1. rhombohedral Cu₂Sc₃GaO₈ (R-3m), (11-20)-plane biaxial strain: -1.5%: DFT (r2SCAN) maximum site-projected spin moment 0.680 μB, energy relative to the unstrained structure 4.461 meV per atom, direction-averaged in-plane stress σip (positive for tension) -4.103 GPa
2. orthorhombic CrNbO₄ (Cmcm): DFT (PBEsol) maximum site-projected spin moment 2.768 μB
3. GdIr4Sn12 (Im-3): PBE+U maximum site-projected spin moment 6.950 μB
4. tetragonal La₂CoSiO₆ (P4/mmm): HSEsol maximum site-projected spin moment 0.944 μB
5. monoclinic K₂MnFeF₆ (P2₁/m): DFT (r2SCAN) maximum site-projected spin moment 4.580 μB
6. cubic Pb₂FeTaO₆ (Fm-3m), [111] axis strained uniaxially by +1%: r2SCAN0 (remark: not the ground state) maximum site-projected spin moment 4.316 μB; vs measured: unstrained Pb2FeTaO6 (alloy, R3m): ordered moment 3.08 μB (for Fe, 10 K, neutron powder diffraction)
7. hexagonal MgCo₃C₂ (P6₄22): DFT (PBE) maximum site-projected spin moment 0.000 μB
8. monoclinic La₂Ni₃Si₂ (P2₁/c): DFT (PBE) maximum site-projected spin moment 0.000 μB
9. NaRuO2 (R-3m), -3% uniaxial strain along [0001]: RPBE maximum site-projected spin moment 0.814 μB
10. EuAg4In8 (Fmmm): PBE+U maximum site-projected spin moment 6.750 μB
11. orthorhombic RbBaNiO₃ (Cmce): PBE+U maximum site-projected spin moment 1.970 μB
12. orthorhombic CrCo₃Ge₂O₈ (Imma): DFT (r2SCAN) maximum site-projected spin moment 3.120 μB
13. trigonal La₃FeO₆ (P3m1), at the lattice parameters of La₃LuO₆: DFT (PBE) maximum site-projected spin moment 3.875 μB
14. Sb2Co2Ga2O9 (Pbam): PBE+U maximum site-projected spin moment 0.000 μB
15. Mn2TeSe (P3m1): DFT (PBE) maximum site-projected spin moment 4.248 μB
16. orthorhombic Mn₂CrAs₂O₉ (Iba2): DFT (r2SCAN) maximum site-projected spin moment 4.520 μB
17. rhombohedral Gd₂Ni₁₄Sn₃ (R3m): PBE+U maximum site-projected spin moment 6.910 μB
18. monoclinic Cs₂Ni₂O₃F₂ (C2/m): DFT (r2SCAN) maximum site-projected spin moment 1.800 μB
19. tetragonal Li₂MnF₆ (P4₂/mnm), (001)-plane biaxial strain: -0.8%: DFT (PBEsol) maximum site-projected spin moment 2.699 μB, energy relative to the unstrained structure 0.894 meV per atom, direction-averaged in-plane stress σip (positive for tension) -1.019 GPa
20. VSeTe, isolated sheet, at the lattice parameters of MoSeTe: DFT (PBEsol) (remark: doubtful: the smearing may have much effect on the result) maximum site-projected spin moment 0.754 μB
21. double perovskite Ba₂CaIrO₆: DFT (PBEsol) (remark: not the ground state) maximum site-projected spin moment 1.076 μB
22. tetragonal CrN (I4/mmm), under +2.25% shear between [110] and [001]: DFT (LDA) maximum site-projected spin moment 1.917 μB; vs measured: unstrained CrN (NaCl type): ordered moment 2.4 μB (for Cr, low temperature, neutron diffraction)
23. monoclinic Eu₃Ga₂P₄ (C2/c): PBE+U maximum site-projected spin moment 6.730 μB; vs measured: ordered moment 6.6 μB (single crystal, for Eu, saturation magnetization below 15 K)
24. double perovskite Ba₂NiMoO₆ (Fm-3m): DFT (PBEsol) (remark: not the ground state) maximum site-projected spin moment 1.611 μB; vs measured: ordered moment 2.04 μB (for Ni, neutron powder diffraction)